DFT results

r2SCAN meta-GGA predicts that intermetallic CaMg2Pd3 (space group P4/mmm) (remark: without LO-TO splitting) has a highest phonon wavenumber at q = 0 (without LO–TO splitting) of 286 cm-1.

r2SCAN meta-GGA gives rubidium indium bismuth iodide (Rb2InBiI6) (space group R3) (1 GPa) (remark: without LO-TO splitting) a highest phonon wavenumber at q = 0 (without LO–TO splitting) of 117 cm-1.

MACE-MPA-0 (machine-learned potential) gives CsRbK2Cd4As4 (space group C2/m) (uniaxial strain ∥ [001]: +1.2%) (remark: without LO-TO splitting) a highest phonon wavenumber at q = 0 (without LO–TO splitting) of 188 cm-1.

vdW-DF-cx gives SrCaNI (space group P-3m1) (remark: without LO-TO splitting) a highest phonon wavenumber at q = 0 (without LO–TO splitting) of 447 cm-1.

GGA-PBEsol gives yttrium aluminum phosphide (YAlP2) (space group P3m1) (remark: without LO-TO splitting) a highest phonon wavenumber at q = 0 (without LO–TO splitting) of 401 cm-1.

GGA-PBEsol gives La2Y2O4TeSe (space group Amm2) ((001) in-plane biaxial strain of -2%) (remark: without LO-TO splitting) a highest phonon wavenumber at q = 0 (without LO–TO splitting) of 595 cm-1.

r2SCAN meta-GGA gives HgTe (space group F-43m) (at 6 GPa) (remark: without LO-TO splitting) a highest phonon wavenumber at q = 0 (without LO–TO splitting) of 131 cm-1. Experimentally, HgTe (zinc blende, F-43m) has a highest zone-centre phonon of 116 cm⁻¹ (film, 1.5 K, resonant Raman scattering).

r2SCAN+D3(BJ) predicts that 4H-stannic sulfide (+2.25% shear deformation between [1-100] and [11-20]) (remark: without LO-TO splitting) has a highest phonon wavenumber at q = 0 (without LO–TO splitting) of 363 cm-1. In the lab, unstrained SnS2 (P-3m1) shows a highest zone-centre phonon of 339 cm⁻¹ (single crystal, room-temperature far-infrared reflectivity).

PET-MAD-S 1.6 (machine-learned potential) predicts that TlAgTe (space group P-6m2) (remark: without LO-TO splitting) has a highest phonon wavenumber at q = 0 (without LO–TO splitting) of 145 cm-1.

GGA-PBEsol predicts that V2Cu3Zn (space group P4/mmm) (remark: without LO-TO splitting) has a highest phonon wavenumber at q = 0 (without LO–TO splitting) of 270 cm-1.

PET-OMAD-S (machine-learned potential) gives vanadium tungsten nitride (VWN2) (space group Pmm2) (remark: without LO-TO splitting) a highest phonon wavenumber at q = 0 (without LO–TO splitting) of 620 cm-1.

rVV10 gives YBiO2I2 (space group P4mm) (remark: without LO-TO splitting) a highest phonon wavenumber at q = 0 (without LO–TO splitting) of 450 cm-1.